- Heusler HfPd₂Al (Fm-3m): LDA formation energy -0.84 eV/atom
- NbCu (I4₁/amd): PBE density of states within about 0.2 eV of the Fermi level 1.105 states/eV per atom, mean Fermi velocity 2.842 10⁵ m/s
- fcc copper, +1% uniaxial strain along [111]: PBE+D3 calculated band gap 0.00 eV; vs expt.: unstrained Cu (Fm-3m): band gap 0 eV (a metal, no gap)
- B19 MoPt: PBE formation energy -0.33 eV/atom